| compound | symmetry | system | experiment | functional | remark | volume [Å³/atom] |
|---|---|---|---|---|---|---|
| zinc-blende InSb | F-43m | - | volume = 33.98 Å³/atom (diffraction) | LAK | - | 38 |
| ordered Ga0.5In0.5N | P3m1, #156 | - | - | DFT-PBE | - | 14 |
| Pb2Sn2TeSSe2 | P4/mmm | +1.5% biaxial strain in the (100) plane | - | DFT-r2SCAN | - | 30 |
| potassium trifluorozincate fluoroperovskite | - | uniaxial strain ∥ [001]: -0.8% | unstrained KZnF3 (Pm-3m): volume = 13.29 Å³/atom (diffraction) | DFT-PBE | - | 14 |
| aluminum nitride (AlN) | - | biaxial ε∥ = -0.8%, (0001) plane | unstrained AlN (P63mc): volume = 10.43 Å³/atom (diffraction) | DFT (LDA) | - | 10 |
| TiNbC2 | P4/mmm, #123 | P = 3 GPa | - | MACE-MPA-0 (machine-learned potential) | - | 11 |
| SnGeSi | Imm2, #44 | biaxial ε∥ = +0.8%, (100) plane | - | CHGNet 0.3.0 (machine-learned potential) | doubtful: it relaxed to a cell whose proportions differ from the given one's by over 8% | 26 |
| ordered Sn0.2Si0.8C | Imm2, #44 | biaxial ε∥ = -4.5%, (001) plane | - | PET-OMAD-S (machine-learned potential) | - | 11 |
| lanthanum chromium triantimonide (LaCrSb3) | Pbcm, #57 | - | - | SevenNet-l3i5 (machine-learned potential) | - | 26 |
| InAlTe3 | P63/mmc | - | - | DFT-PBE | - | 32 |
| MgBa2TeO6 | Fm-3m, #225 | - | - | DFT-PBE | - | 14 |
| In2Al2As3P | Pm, #6 | - | - | DFT-PBEsol | - | 25 |
| ordered W0.6Mo0.4C | Cm, #8 | biaxial ε∥ = -1.5%, (100) plane | - | DFT-PBEsol | - | 10 |
| ScB3N4 | Cm, #8 | - | - | PET-MAD-S 1.6 (machine-learned potential) | - | 9 |
| Nb2S5 | I4/mmm | - | - | SevenNet-0 (machine-learned potential) | - | 34 |
| Na2ZnTaO4 | P-6m2 | - | - | PW91 | - | 14 |
| TaMoCo4 | P-6m2, #187 | - | - | MACE-MPA-0 (machine-learned potential) | - | 12 |
| Al2NP | P-6m2, #187 | - | - | PBE+D3(BJ) | doubtful: it relaxed to a cell whose proportions differ from the given one's by over 8% | 19 |
| GaAlP2 | P-4m2 | +0.75% uniaxial strain along [100] | - | GFN1-xTB (tight binding) | - | 22 |
| TaNbCN | P4/mmm | -2.4% biaxial strain in the (100) plane | - | BLYP | - | 11 |
| Sn3PtS8 | R-3m, #166 | biaxial ε∥ = -0.8%, (0001) plane | - | DFT-PBE | - | 23 |
| sodium octafluoroprotactinate(V) (Na3PaF8) | I4/mmm, #139 | uniaxial strain ∥ [001]: +2.4% | unstrained Na3PaF8 (I4/mmm): volume = 13.79 Å³/atom (diffraction) | DFT-r2SCAN | - | 13 |
| ScNiO3 | P4mm, #99 | P = 1.5 GPa | - | DFT-PBEsol | - | 10 |
| ordered Sn0.5Ge0.5 | P63mc, #186 | - | - | GFN1-xTB (tight binding) | - | 28 |